First-principles data

When NaMoIn2F6 (P4/mmm) (P4/mmm order with 33% unlike pairs) is calculated with DFT-LDA, the net magnetization is 0.30 μB per atom. When Co<sub>2</sub>NiAl<sub>2</sub> (R3m, #160) is calculated with GGA-PBEsol, the bulk modulus B<sub>0</sub> is 183 GPa. When Mg<sub>2</sub>CuAlSe<sub>4</sub> (I-42m, #121) is calculated with HSE, the V/N is 24.0 Å3/atom. We ran DFT-LDA on Ni2AuZn (P4/mmm) (at 5 GPa) and found that its computed energy band gap is 0.00 eV. When Co<sub>2</sub>WSi<sub>2</sub> (I4/mmm, #139) is calculated with GGA-PBEsol, the V/N is 12.2 Å3/atom. We ran r²SCAN on Al<sub>2</sub>B<sub>3</sub>As<sub>3</sub>Sb<sub>2</sub> (Imm2, #44) (+3% uniaxial deformation along [010]) and found that its mean density of states in a window of roughly ±0.2 eV centred on E<sub>F</sub> is 0.094 states/eV per atom, its E<sub>strained</sub> − E<sub>unstrained</sub> is 7.921 meV/atom and its tension-positive uniaxial stress is 4.013 GPa. When Y<sub>2</sub>CrMoCSi<sub>2</sub> (Cm, #8) is calculated with HSE, the formation enthalpy is -0.51 eV per atom. Experimentally, C8H8OS2 (P-1) has a volume of 10.56 Å³/atom (123 K, diffraction). We ran MACE-MPA-0+D3(BJ) (machine-learned potential) on C<sub>8</sub>H<sub>8</sub>OS<sub>2</sub> (P-1, #2) (remark: doubtful: it relaxed to a cell whose proportions differ from the given one's by over 8%) and found that its V/N is 11.1 Å3/atom. When TiCuFeAl (F-43m, #216) is calculated with PBEsol+DMFT, the largest persistent d-electron local moment in the paramagnet is 0.641 μB, the largest instantaneous d-electron local moment is 1.777 μB and the quasiparticle mass renormalisation is 1.613. We ran B1WC on AgGaSO (P1) (P1 order with 55% unlike pairs) (remark: doubtful: a label or description may not fit the structure that was computed) and found that its median of the optical transition energies is 7.224 eV. We ran r²SCAN on Pt<sub>5</sub>Pd<sub>2</sub>Zn (I4/mmm, #139) and found that its V/N is 15.0 Å3/atom. We ran GGA-PBEsol on Na<sub>2</sub>Ga<sub>2</sub>SeTe<sub>3</sub> (Fmm2, #42) and found that its V/N is 26.5 Å3/atom. We ran MACE-MPA-0+D3(BJ) (machine-learned potential) on Mg<sub>6</sub>SeS<sub>2</sub>Te<sub>3</sub> (P31m, #157) ((0001) biaxial strain, ε = +0.5%) and found that its V/N is 28.3 Å3/atom. When Ti3Nb3Ge2Si (P-62m) is calculated with SevenNet-0 (machine-learned potential), the lowest q = 0 optical phonon frequency ν<sub>opt</sub> (minus sign if imaginary) is 94.18 1/cm. When Ca<sub>3</sub>Ag<sub>2</sub>Ga (P4/mmm, #123) ((100) biaxial strain, ε = -1%) is calculated with HSE, the computed energy band gap is 0.00 eV. We ran HSE06+D3 on montroydite (HgO) (Pnma) (-0.8% biaxial strain in the (010) plane) and found that its computed min. direct gap is 3.061 eV, its hole eff. mass (directional harmonic avg.) is 1.258 m0, its E<sub>strained</sub> − E<sub>unstrained</sub> is 0.712 meV/atom and its ⟨σ<sub>∥</sub>⟩ (tension positive) is -0.672 GPa.